First-principles data

## CdBe3SeTe3 (space group Amm2, orthorhombic)
r²SCAN+SOC results
volume per atom: 24.1 Å3/atom

## Ga4N3As (space group P3m1, trigonal)
DFT (r2SCAN) results
phonon-induced electrical resistivity parallel to the basal plane at 300 K: 24.19 μΩ cm
phonon-limited electrical resistivity ρc at 300 K: 42.19 μΩ cm
λe-ph: 0.236
electron mean free path (EMFP) at 300 K: 24.14 nm

## WRuSiGe3 (space group Cm)
hybrid DFT (HSE06) results
calculated electronic band gap: 0.00 eV

## Li2GeS3 (space group Cc, monoclinic)
DFT (r2SCAN) results
calculated electronic band gap: 2.93 eV

## Rb2NaP (space group P63/mmc, hexagonal), biaxially strained by -1.5% in the (0001) plane
hybrid DFT (HSE06) results
wavenumber of the lowest-lying optical phonon at the Brillouin zone centre (negative if imaginary): 44.51 cm⁻¹

## stannite Cu2ZnSiTe4 (space group I-42m), -2.4% biaxial strain in the (100) plane
DFT (PBEsol) results
wavenumber of the lowest-lying optical phonon at the Brillouin zone centre (negative if imaginary): 46.68 cm⁻¹

## BaPt2Al2 (space group I4/mmm, tetragonal)
SevenNet-0 (machine-learned potential) results
remark: without LO-TO splitting
highest phonon wavenumber at q = 0 (without LO–TO splitting): 264 cm⁻¹

## YGaAl2N4 (space group Pmm2, orthorhombic)
hybrid DFT (HSE06) results
remark: without LO-TO splitting
highest phonon wavenumber at q = 0 (without LO–TO splitting): 731 cm⁻¹

## IrIn6 (space group P4/mmm), -2% biaxial strain in the (001) plane
DFT (PBEsol) results
remark: doubtful
E(ε) − E(0): 3.268 meV/atom

## MgHgSe2 (space group P-4m2, tetragonal)
AFQMC results
atomisation energy per atom: 2.706 eV/atom

## IrSiGe (space group Pmn21, orthorhombic)
OFR2 results
volume per atom: 16.2 Å3/atom

## Hf2Ti2O (space group P4/mmm), on the lattice of Hf2Zr2O
LAK results
density of states N(E) averaged over approximately EF ± 0.2 eV: 0.640 states/eV per atom

## TiTaSi2 (space group Pmc21, orthorhombic)
DFT (PBEsol) results
ΔEf: -0.69 eV/atom

## rock-salt BaSe (space group Fm-3m)
B3LYP results
calculated electronic band gap: 3.24 eV
measured: band gap 3.42 eV (NaCl type, single crystal, 2 K, indirect, X conduction band to Gamma valence band)

## HfCl3Br (space group Pmn21, orthorhombic)
B3LYP results
calculated electronic band gap: 5.95 eV

## Sc2PBi (space group P63/mmc, hexagonal)
DFT (LDA) results
density of states N(E) averaged over approximately EF ± 0.2 eV: 0.531 states/eV per atom

## ZnCdHg2SeTe3 (space group Pmm2, orthorhombic)
DFT (PBEsol) results
transverse acoustic velocity vT in polycrystalline form: 1.507 km/s
θD from elastic constants: 160.3 K

## ZrZnGa (space group C2/m)
DFT (r2SCAN) results
mean distance between the zinc site and the 10 closest atoms: 2.805 Å

## NbRuBi (space group F-43m)
DFT (r2SCAN) results
volume per atom: 20.6 Å3/atom

## Rb3NbSe3Te (space group R3m, rhombohedral)
r²SCAN+D3(BJ) results
mean electronic dielectric constant ε∞: 4.271
long-wavelength refractive index n∞ averaged over polarisation directions: 2.067
optical anisotropy Δn (ne − no): -0.002

## IrGa2 (space group Immm, orthorhombic)
rev-vdW-DF2 results
volume per atom: 14.5 Å3/atom
measured: IrGa2 (Cmcm): volume 15.32 Å³/atom (diffraction)

## MgZnGeS4 (space group I-4, tetragonal)
optB88-vdW results
volume per atom: 22.0 Å3/atom

## PtCoO2 (space group R-3m), +1.5% biaxial strain in the (10-10) plane
DFT (r2SCAN) results
remark: doubtful: the average over energy may be far from the value at the Fermi level itself, and can even change the other way
density of states N(E) averaged over approximately EF ± 0.2 eV: 0.134 states/eV per atom

## ilmenite-type ZnSiO3, uniaxial strain ε = -0.75% along [1-100]
rigid-ion Morse (force field) results
wavenumber of the lowest-lying optical phonon at the Brillouin zone centre (negative if imaginary): 154.5 cm⁻¹